How well do first-principles methods describe ScGa (Cmcm)?

Volume: measured: 19.98 Å³/atom (diffraction) | calculated: a learned potential, on a structure that the potential relaxed and DFT didn't, by a learned potential, on a structure that it relaxed and DFT didn't 19.85 Å³/atom